First-principles data

EAM (force field) predicts that hexagonal CoNiPt2 intermetallic in P-6m2, No. 187 (remark: without LO-TO splitting) has a highest phonon wavenumber at q = 0 (without LO–TO splitting) of 267 1/cm.
DFT-PBEsol predicts that cubic BaNi4InO7 (barium nickel indium oxide) in F-43m, No. 216 has a volume of 12.5 A^3/atom.
DFT-PBEsol gives CdZnSe2 in P3m1 a volume of 25.3 A^3/atom.
DFT (LDA) predicts that trigonal ordered Sn0.25Ge0.75 in P3m1, No. 156 (remark: doubtful: it includes the strain energy of another functional's geometry) has a ΔH_f of 0.09 eV/atom.
DFT-PBEsol predicts that monoclinic SrZrFe4Ge4 (strontium zirconium iron germanide) in C2/m, No. 12 has a total magnetic moment per atom of 0.70 Bohr magnetons per atom.
DFT-PBEsol gives orthorhombic ordered Mn2FeAl0.5Ga0.5 in Pmmm, No. 47 a spin polarization near E_F of 6.39 % and a highest spin moment of any atom of 1.904 μB.
MACE-MPA-0 (machine-learned potential) predicts that LiGaGeO4 in I-4 has an elastic tensor component C44 of 52.86 GPa, a ν_H of 0.244, a speed of sound (longitudinal, polycrystalline) of 5.103 km s⁻¹, a transverse elastic wave velocity in the polycrystal of 2.969 km s⁻¹ and a Debye temperature from elastic constants of 415.2 K.
PET-OMAD-S+D3(BJ) (machine-learned potential) gives rhombohedral ordered In0.5Ga0.25Al0.25Sb in R3m, No. 160 an elastic tensor component C44 of 19.31 GPa, a ν_H of 0.303, an empirically estimated Vickers hardness of 3.330 GPa, a speed of sound (longitudinal, polycrystalline) of 3.754 km s⁻¹, a transverse elastic wave velocity in the polycrystal of 1.997 km s⁻¹ and a Debye temperature from elastic constants of 212.6 K.
HSE06+D3(BJ) gives orthorhombic C3H3IO2 in Cmce, No. 64 (P = 0.5 GPa) a volume of 12.8 A^3/atom. When C3H3IO2 (Cmce) at ambient pressure is measured, the volume is 13.97 Å³/atom (213 K, diffraction).
PET-MAD-S 1.6 (machine-learned potential) gives monoclinic Na2AuGaF6 (sodium gold gallium fluoride) in C2/m, No. 12 a Voigt–Reuss–Hill shear modulus of 17.90 GPa, a VRH Young's modulus of 46.63 GPa, a ν_H of 0.303, a speed of sound (longitudinal, polycrystalline) of 3.558 km s⁻¹, a transverse elastic wave velocity in the polycrystal of 1.893 km s⁻¹ and a Debye temperature from elastic constants of 260.1 K.
PET-OMat-S (machine-learned potential) gives Hf2PtSi2 in C2/m a bulk modulus of 167 GPa.
DFT-HSE06 gives triclinic Au2CuBiO4 (gold copper bismuth oxide) in P1, No. 1 a calculated direct gap E_g,dir of 1.150 eV.
DFT-HSE06 predicts that tetragonal PuRh2Si2 (plutonium rhodium silicide) in I4/mmm, No. 139 (+2% isotropic strain within the (100) plane) (remark: not the ground state) has a total magnetic moment per atom of 1.08 Bohr magnetons per atom.
DFT-r2SCAN gives tetragonal VAs (vanadium arsenide) in I4_1md, No. 109 a theoretical density of 6.977 g/cm³, a mean nearest-neighbour distance of 2.483 Å, a lattice parameter along the a axis of 3.291 Å, a cell parameter along the c axis of 11.06 Å and a mean distance d_avg of the 6 nearest atoms from the As site of 2.493 Å. Measurements on VAs (Pnma) find a density of 6.28 g/cm³.
DFT-r2SCAN gives trigonal KWOsO6 (potassium tungsten osmium oxide) in P312, No. 149 (remark: doubtful: two programs disagree under PBEsol) a total magnetic moment per atom of 0.33 Bohr magnetons per atom.
r2SCAN+rVV10 predicts that trigonal HfReS2Se2 in P-3m1, No. 164 (remark: doubtful) has a Voigt–Reuss–Hill shear modulus of 17.05 GPa, a VRH Young's modulus of 31.78 GPa, an elastic tensor component C11 of 35.09 GPa, an elastic tensor component C12 of -4.78 GPa, an elastic tensor component C13 of -4.17 GPa and an elastic tensor component C33 of 40.21 GPa.
DFT-PBEsol predicts that LiYbTe2 in Imma has a m_e* of 0.28 mₑ.
DD-r2SCANH gives C2H8FN4O4P in Cc (-2.4% uniaxial strain along [001], other dimensions held) a calculated energy gap of 9.23 eV.
GFN1-xTB (tight binding) predicts that trigonal TaSi3CGe3 in P3m1, No. 156 has a near-Fermi-level density of states (DOS, window half-width ≈ 0.2 eV) of 0.414 states/eV per atom, a Voigt–Reuss–Hill shear modulus of 35.84 GPa, a VRH Young's modulus of 95.02 GPa, an elastic tensor component C11 of 143.4 GPa, an elastic tensor component C12 of 73.38 GPa and an elastic tensor component C13 of 49.09 GPa.
DFT-r2SCAN predicts that rhombohedral Ti2CoPtSi2 (titanium cobalt platinum silicide) in R3m, No. 160 has an elastic tensor component C33 of 236.9 GPa, an elastic tensor component C44 of 25.53 GPa, a ν_H of 0.396, a speed of sound (longitudinal, polycrystalline) of 5.441 km s⁻¹, a transverse elastic wave velocity in the polycrystal of 2.260 km s⁻¹ and a Debye temperature from elastic constants of 303.4 K.
r2SCAN+D3(BJ) gives monoclinic Ti2AsPSe8 in C2/m, No. 12 ((001) in-plane biaxial strain of -3.6%, no out-of-plane cell relaxation) a mean nearest-neighbour distance of 2.491 Å, a shortest Se–neighbor distance in the first coordination shell of 2.453 Å and a longest Se–neighbour distance in the first coordination sphere of 2.611 Å.
HSE12s predicts that EuMg5 in P6/mmm has a total magnetic moment per atom of 1.21 Bohr magnetons per atom.
PET-OMat-S (machine-learned potential) gives rhombohedral NaYIn2I6 (sodium yttrium indium iodide) in R3, No. 146 an elastic tensor component C44 of 5.16 GPa, a ν_H of 0.328, a speed of sound (longitudinal, polycrystalline) of 2.048 km s⁻¹, a transverse elastic wave velocity in the polycrystal of 1.035 km s⁻¹ and a Debye temperature from elastic constants of 97.38 K.
r2SCAN+rVV10 gives Ni5TiS2 in I4/mmm a volume of 13.6 A^3/atom.
DFT-PBEsol gives CoNi4 in I4/m a Voigt–Reuss–Hill shear modulus of 115.2 GPa, a VRH Young's modulus of 296.8 GPa, an elastic tensor component C11 of 360.1 GPa, an elastic tensor component C12 of 154.2 GPa, an elastic tensor component C13 of 185.4 GPa and an elastic tensor component C33 of 327.3 GPa.
DFT-HSE06 predicts that rhombohedral ScBiS3 (scandium bismuth sulfide) in R3c, No. 161 (-2% isotropic strain within the (0001) plane) (remark: doubtful: two programs disagree under PBEsol) has a harmonic mean of the directional hole effective masses of 0.939 mₑ.
LAK gives paratellurite (TeO2) (+1% isotropic strain within the (001) plane) an onset energy of strong light absorption (abs. coeff. 10/μm) of 3.912 eV, a reflectance at 589 nm of 15.57 %, a 589 nm refractive index of 2.303, an optical constant k at λ = 589 nm of 0.000, a 193 nm refractive index of 1.923 and an optical constant k at λ = 193 nm of 1.407. In the lab, unstrained TeO2 (paratellurite, P41212) shows a refractive index of 2.41 (single crystal).
SevenNet-l3i5+D3(BJ) (machine-learned potential) predicts that Sn2SiGeO8 in I-4m2 has a lowest optical phonon frequency at Γ (imaginary shown as negative) of 112.8 1/cm.
DFT-PBEsol gives orthorhombic Sc4BiSe3 (scandium bismuth selenide) in Pmmm, No. 47 a volume of 21.4 A^3/atom.
DFT-r2SCAN predicts that 1T-PdSe2 (initial symmetry C2/m) has a near-Fermi-level density of states (DOS, window half-width ≈ 0.2 eV) of 0.382 states/eV per atom and a ⟨v_F⟩ of 5.449 10⁵ m/s.
rev-vdW-DF2 predicts that SiSb4Se7 in P-3m1 has a Voigt–Reuss–Hill shear modulus of 26.78 GPa, a VRH Young's modulus of 65.82 GPa, an elastic tensor component C11 of 93.19 GPa, an elastic tensor component C12 of 23.28 GPa, an elastic tensor component C13 of 24.62 GPa and an elastic tensor component C33 of 48.75 GPa.
PET-OMat-S (machine-learned potential) gives orthorhombic Cu3AsS3Se in Ama2, No. 40 a ΔH_f of -0.19 eV/atom.